[r2SCAN meta-GGA] Ti4VCN4 (#71), (001) face, slab thickness = 14.9 Å (remark: doubtful: it includes the strain energy of another functional's geometry): surface energy = 2.99 J m⁻²
[GGA-PBE] marcasite FeTe2 (Pnnm), (010) surface, 12.5 Å film (remark: doubtful): mean nearest-neighbour distance = 2.511 angstrom, z_max − z_min of the slab's atomic positions = 11.33 angstrom, minimum interatomic distance = 2.427 angstrom
[GGA-PBE] TiSiC2 (#186): formation energy per atom = -0.10 eV atom⁻¹
[DFT-LDA] alpha-molybdenum(IV) telluride: mean atomic volume = 24.8 Å^3/atom; vs measured: volume 24.96 Å³/atom (diffraction)